Simulation summary

BST50 (BaSrTi₂O₆) (Amm2, orthorhombic) by r²SCAN -> calculated band gap 2.43 eV [lab value: Ba0.5Sr0.5TiO3 (alloy, Pm-3m): optical gap = 3.05 eV (film, spin-coated at 5500 rpm on Si, annealed at 850 C, Tauc plot from reflectance)]
corundum-type gallia by PET-OMAD-S (machine-learned potential) -> volume 9.7 Å³/atom [lab value: Ga2O3 (C2/m): volume = 10.44 Å³/atom (273 K, diffraction)]
europium aluminum germanide (EuAlGe) (P6̄m2, hexagonal) by GGA-PBEsol -> density 6.271 g/cm³, mean distance to the nearest neighbour 2.718 Å, lattice constant a 4.247 Å, lattice constant c 4.264 Å, mean distance from the Eu site to its 12 nearest neighbours 3.249 Å
Co8CN (Fm-3m) by GGA-PBE -> formation energy 0.14 eV/atom
Pb₂CGe (P3m1, trigonal) by LDA (remark: doubtful) -> density of states within about 0.2 eV of the Fermi level 0.341 states/eV per atom, mean Fermi velocity 4.352 10⁵ m/s
SbVN2Cl2, sheet by GGA-PBE -> density of states within about 0.2 eV of the Fermi level 0.378 states/eV per atom
HfTiGe₂O₈ (I4̄, tetragonal) by GGA-PBE -> density 6.752 g/cm³, mean distance to the nearest neighbour 1.851 Å, lattice constant a 4.832 Å, lattice constant c 10.53 Å, mean distance from the Ti site to its 8 nearest neighbours 2.139 Å
niobium tungsten molybdenum sulfide (Nb₂WMoS₈) (Pmm2, orthorhombic), (010) plane strained biaxially by +2% by r2SCAN+D3(BJ) -> volume 19.4 Å³/atom
In3TeSeS, sheet by revPBE -> electron affinity 4.15 eV
ordered InP₀.₈Sb₀.₂ (Imm2, orthorhombic) by PET-MAD-S 1.6 (machine-learned potential) -> lowest optical phonon at the zone centre (negative if imaginary) 44.50 cm⁻¹
BaSrHf2O6 (P4/mmm), +1% uniaxial strain along [001] by r²SCAN -> electron effective mass 0.49 m_e
lutetium gold germanide (LuAuGe) (P6₃mc, hexagonal), uniaxially strained by +0.75% along [112̄0] by GGA-PBE -> volume 20.5 Å³/atom [lab value: unstrained LuAuGe (P63mc): volume = 19.68 Å³/atom (diffraction)]
LiMnPO4 (Pnma), -1.2% biaxial strain in the (001) plane by GGA-PBE -> magnetic moment 0.71 μB/atom
AuCuSn₂ intermetallic (R3̄, rhombohedral), (0001) plane strained biaxially by +2% by LDA -> lattice constant a 7.409 Å, lattice constant c 15.47 Å, density 10.12 g/cm³, mean distance to the nearest neighbour 2.592 Å, shortest distance from Sn to its first shell of neighbours 2.642 Å, longest distance from Sn to its first shell of neighbours 2.923 Å
Zr₂Pb₄C₃Ge₃ (P3m1, trigonal) by r²SCAN -> formation energy 0.58 eV/atom
zirconium molybdenum nickel silicide (ZrMoNiSi₂) (I4̄m2, tetragonal) by revPBE -> calculated band gap 0.00 eV
VTaO₂Se₂ (Cmmm, orthorhombic) by HSE06 -> calculated band gap 0.00 eV
TaCu (Pm-3m) by vdW-DF2 -> energy relative to the P63/mmc structure -400.4 meV/atom
hafnium titanium tin sulfide (HfTi₂SnS₈) (C2/m, monoclinic) by GGA-PBEsol -> density of states within about 0.4 eV of the Fermi level 0.217 states/eV per atom
ordered Cd₀.₅Zn₀.₅Te (P4̄m2, tetragonal) by r²SCAN -> volume 31.6 Å³/atom
ordered Sn₀.₅Si₀.₅C (P4̄m2, tetragonal), lattice parameters set to GeSiC₂ values by GGA-PBEsol -> static dielectric constant 11.1
rock-salt CaTe (Fm-3m) by GGA-PBEsol -> electron effective mass 0.36 m_e
skutterudite iridium triphosphide by PET-OMat-S (machine-learned potential) -> shear modulus (Hill average) 108.8 GPa, Young's modulus (Hill average) 269.2 GPa, elastic constant C11 329.7 GPa, elastic constant C12 91.12 GPa, elastic constant C44 102.3 GPa, Poisson's ratio (Hill average) 0.237
InAl4P5 (R3m), -3% uniaxial strain along [0001] by LDA (remark: doubtful: the differences between the cells may be largely numerical noise or rounding) -> electron effective mass 0.35 m_e